Calculated properties

Within DFT (r2SCAN), Ni₇Ge [Fm3̄m, No. 225] ((001)-plane biaxial strain: +3.6%, cell clamped out of plane) is found to have a density of states within about 0.2 eV of the Fermi level of 0.827 states/eV per atom, a spin polarisation near the Fermi level of -58.79 %, a largest spin moment on one atom of 0.868 μB, an energy relative to the unstrained cell of 35.88 meV/atom and a mean in-plane stress, positive in tension of 13.48 GPa.

Ta₅NbSi₂ [P4̄m2, No. 115] was studied in PBEsol+DMFT, where its largest lasting moment of a d shell in the paramagnet equals 0.109 μB, its largest instantaneous moment of a d shell equals 1.715 μB and its mass enhancement of the quasiparticles equals 1.017.

Within WC, Mg2Cd3Te5 [I-4m2] (+2.4% uniaxial strain along [100], other dimensions held) is found to have an energy relative to the unstrained cell of 3.829 meV/atom and a uniaxial stress, positive in tension of 1.483 GPa.

Within r2SCAN+D3(BJ), CuC2N2O2 [P-1] (remark: not the ground state) is found to have a largest spin moment on one atom of 0.687 μB.

Measurements on Sr2CrO4 (Pna21) find a volume of 14.80 Å³/atom (diffraction). Within SevenNet-l3i5 (machine-learned potential), K2NiF4-type Sr₂CrO₄ is found to have a volume of 13.4 Å³/atom.

NaAlGeO₄ [I4̄, No. 82] was studied in evGW0@PBEsol, where its calculated smallest direct gap equals 7.619 eV.

AgAuAl₂O₄ [P6̄m2, No. 187] (at p = 10 GPa) was studied in DFT (r2SCAN), where its change in volume equals -4.783 %.

YNaOS [R-3m] was studied in DFT (r2SCAN) (remark: without LO-TO splitting), where its highest zone-center phonon frequency equals 535 cm-1.

Within vdW-DF, CsKS [R3̄m, No. 166] is found to have a mean electron effective mass of 0.36 m_e.

Within HSEsol, InGaSSe [R3m, No. 160] ((0001)-plane biaxial strain: -3%, cell clamped out of plane) is found to have a calculated smallest direct gap of 1.945 eV.

Within DFT (r2SCAN), SnSi3Ge4 [Pm] is found to have a volume of 23.1 Å³/atom.

Ta2HfB6 [P6/mmm] was studied in mBEEF, where its volume equals 9.2 Å³/atom.

Li₂SiSe₃ [Imm2, No. 44] (same cell size and shape as Li₂GeSe₃) was studied in DFT (r2SCAN), where its lowest optical phonon at the zone centre (negative if imaginary) equals 61.13 cm⁻¹.

Within PET-MAD-S 1.6 (machine-learned potential), LaAgSi [I41md] (+1.2% biaxial strain in the (001) plane) (remark: without LO-TO splitting) is found to have a highest zone-center phonon frequency of 296 cm-1.

In4Al2PSb5 [P3m1] (on the lattice of In4Al2PAs5) was studied in mBEEF, where its calculated band gap equals 0.00 eV.

Within hybrid DFT (HSE06), Nb₂Ta [C2/m, No. 12] (uniaxially strained by +0.5% along [100]) is found to have a lowest optical phonon at the zone centre (negative if imaginary) of 137.5 cm⁻¹.

Within HISS, MoCu₆Al [P4/mmm, No. 123] is found to have a volume of 12.7 Å³/atom.

Within hybrid DFT (HSE06), Cs₄TlCl₅ [I4, No. 79] (uniaxially strained by -2.4% along [100]) is found to have a calculated smallest direct gap of 5.237 eV.

Zr₄CoAg [P4/mmm, No. 123] was studied in DFT (PBEsol), where its formation energy equals -0.17 eV/atom.

Within hybrid DFT (HSE06), ScAgSiSn [Pmmm, No. 47] is found to have a calculated band gap of 0.00 eV.

Within hybrid DFT (HSE06), BaPt₂Au₄ [I4/mmm, No. 139] is found to have a density of states within about 0.2 eV of the Fermi level of 0.316 states/eV per atom, a shear modulus (Hill average) of 31.83 GPa, a Young's modulus (Hill average) of 87.70 GPa, an elastic constant C11 of 150.9 GPa, an elastic constant C12 of 126.0 GPa and an elastic constant C13 of 80.57 GPa.

Within DFT (LDA), Cs₄BeAs₂ [R3̄m, No. 166] (same cell size and shape as Cs₄BeP₂) is found to have a calculated band gap of 1.08 eV.

Within DFT (PBEsol), K2NbBiO6 [Fm-3m] is found to have a formation energy of -1.91 eV/atom.

SrAg₂GaSn [Imm2, No. 44] was studied in DFT (r2SCAN), where its volume equals 23.5 Å³/atom.

Ta₂Se₃ [P2₁/m, No. 11] ((100)-plane biaxial strain: +2.4%, cell clamped out of plane) was studied in hybrid DFT (HSE06), where its calculated band gap equals 0.00 eV.

Within hybrid DFT (HSE06), Ba₂SrWO₆ [Fm3̄m, No. 225] is found to have a formation energy of -2.76 eV/atom.

Within DFT (PBEsol), TeSe3O12 [P2] (+3% shear strain between [001] and [010]) is found to have an energy relative to the unstrained cell of 2.210 meV/atom and a shear stress of 2.105 GPa.

Zr₂TaNbGe₂ [Immm, No. 71] was studied in hybrid DFT (HSE06) (remark: without LO-TO splitting), where its highest zone-center phonon frequency equals 276 cm-1.

Co8N [Fm-3m] (on the lattice of Mn8N) was studied in HISS (remark: doubtful: the cell isn't fully relaxed), where its density of states within about 0.2 eV of the Fermi level equals 0.677 states/eV per atom, its spin polarisation near the Fermi level equals -72.88 % and its largest spin moment on one atom equals 2.611 μB.

InGa5Sb6 [P3m1] was studied in B3LYP, where its calculated band gap equals 0.60 eV.

Ga₅P₃AsSb [R3m, No. 160] was studied in hybrid DFT (HSE06), where its calculated band gap equals 0.60 eV.

Within DFT (PBEsol), CdMgZnSSe2 [Cc] (-1.5% uniaxial strain along [010]) is found to have a lowest optical phonon at the zone centre (negative if imaginary) of 44.72 cm⁻¹, a mean electronic relative permittivity of 6.063 and a long-wavelength refractive index (mean over directions) of 2.462.